DFT results

## Pd4Al (I4/m)
r²SCAN results
modulus of rigidity (G): 40 GPa
E-modulus: 112 GPa

## double perovskite Gd2ZnTiO6
HSE06 results
computed E_gap: 4.8 eV
experiment: band gap = 3.8 eV (powder, diffuse reflectance)

## Ba3ThTe7 (Imm2), (1 0 0) face
r2SCAN+rVV10 results
surface energy per unit area: 0.4 J/m2

## HgMn2Te4 (Fd-3m)
r²SCAN results
second-highest principal plasma energy divided by the highest: 1
fraction of incident solar radiation absorbed by a flat surface: 58 %
luminous transmittance in daylight (10 nm film): 41 %
negative of the ratio of the real to the imaginary part of the permittivity at 532 nm: 0.00
reflectance (532 nm): 38 %
polarization-dependent reflectance difference (532 nm): 0 points